Computed values

double perovskite Sr2ZnTeO6 [I4/m]; HSE06 hybrid DFT; calculated smallest direct band-gap energy E_g,dir 3.51 eV [experimental value: Sr2ZnTeO6 (C2/m): band gap 4.14 eV (powder, 298 K, diffuse reflectance)]
calcium magnesium silicide (CaMgSi) [P4/nmm]; r2SCAN with independent particles and G0W0's gap, where absorption reaches 1 per μm (remark: by direct transitions alone, 0.11 eV above the indirect gap); optical absorption edge taken at α = 1 μm⁻¹ 0.72 eV
Li2PdAg2 [P4/mmm]; r2SCAN meta-GGA; crystallographic density D_x 7.51 g/cm³; decomposition energy (negative if stable) 11 meV/atom; cohesion energy 2.84 eV atom⁻¹; N(E_F) 0.23 per eV per atom
AcAu [Cmcm]; linear response in PBEsol; λ 0.35
ThRu [Pm-3m]; DFT-LDA; ΔH_f -0.2 eV atom⁻¹ [experimental value: ThRu (orthorhombic, Cmcm): formation enthalpy -121.8 kJ/mol (298 K)]
Mg3Al2Si6O18 [Cccm]; r2SCAN meta-GGA; crystallographic density D_x 2.54 g/cm³; decomposition energy (negative if stable) 19 meV/atom; cohesion energy 6.23 eV atom⁻¹
ScPd3H2 [I4/mmm]; r2SCAN meta-GGA; volume 11 Å³/atom
perovskite caesium cadmium fluoride, gap: own, wavelength: 589, thickness: 500; r2SCAN meta-GGA; optical anisotropy Δn (589 nm) 0.000; Abbe number 52.2